## Ca₃CuIn₃Si₂ (P6̄2m, #189)
r²SCAN results
average volume per atom: 22.4 Å3/atom

## Al(SeH)Se (Pma2)
r2SCAN+rVV10 results
c-axis hole mass m_h,c: 0.73 m_e
effective hole mass parallel to b: 0.91 m_e
effective mass of holes in the a direction: 1.8 m_e

## rock-salt ErS
r²SCAN results
L* value: 92
a* (CIELAB colour): -4
colour coordinate b*: 24
chroma in the CIE L*a*b* colour space: 24

## BaScAsH₂ (Cmcm, #63)
r²SCAN results
electron effective mass m_n* (density of states): 0.32 m_e
effective density of states for electrons at room temperature: 4.5e+18 per cm³
E_CB2 − E_CB1: 1.33 eV
hole eff. mass: 0.12 m_e
DOS effective mass m*_DOS (holes): 0.43 m_e
valence-band effective DOS at room temperature: 7.1e+18 per cm³

## Am₆VO₁₂ (R3̄, #148)
r²SCAN results
density of states at the Fermi energy including spin-orbit interaction: 0.61 per eV per atom

## Bi₂ZnF₈ (C2/m, #12)
r²SCAN results
closest Zn–F contact distance: 1.97 Å
closest Bi–F contact distance: 2.13 Å

## V₄GeSiC₂ (P6̄m2, #187)
r²SCAN results
single-crystal elastic constant C11: 315 GPa
single-crystal elastic constant C12: 135 GPa
single-crystal elastic constant C13: 161 GPa
single-crystal elastic constant C33: 335 GPa
single-crystal elastic constant C44: 186 GPa

## Ba₃La (P6̄m2, #187)
r²SCAN results
net magnetization: 0.00 μ_B/atom

## KSrPS4 (Pnma)
r2SCAN+rVV10 results
magnitude of C_Q(Sr): 25.6 MHz
Sr NQR frequency ν_NQR (highest line): 4.15 MHz
V_zz at the P nucleus: 0.94 ×10²¹ V/m²
η of the EFG at P: 0.43

## Sr2SnS5 (P21212)
r²SCAN results
mean Bader charge on strontium atoms: 1.55 e
mean Bader charge on tin atoms: 1.64 e
mean Bader charge on sulfur atoms: -0.95 e

## TiCuGa (P6₃/mmc, #194)
r²SCAN results
abs. cross section per particle volume (small sphere in water, 400–700 nm): 16 μm²/μm³
abs. cross section per particle volume (small sphere in water, 700–1350 nm): 4.9 μm²/μm³

## AsSe (P3̄m1, #164)
r2SCAN+rVV10 results
N(E_F): 0.011 per eV per atom

## La₃As₂Te (Immm, #71)
r2SCAN+rVV10 results
closest La–As contact distance: 3.03 Å
closest La–Te contact distance: 3.14 Å

## La₂MoTe₃O₁₂ (Pnma, #62)
r²SCAN results
average volume per atom: 16.4 Å3/atom
experiment: volume = 16.18 Å³/atom (293 K, diffraction)

## Bi₃InTe₄ (I4/mmm, #139)
r2SCAN+rVV10 results
n(Bi 6s) per atom summed over filled states: 1.9
occupied Bi 6s band center relative to the Fermi level: -11.28 eV
n(Bi 6p) per atom summed over filled states: 2.8
occupied Bi 6p band center relative to the Fermi level: -3.36 eV
n(In 5s) per atom summed over filled states: 1.7
occupied In 5s band center relative to the Fermi level: -4.35 eV

## Ca₃RhAu₂ (Pnma, #62)
r²SCAN results
density of states at the Fermi energy including spin-orbit interaction: 0.48 per eV per atom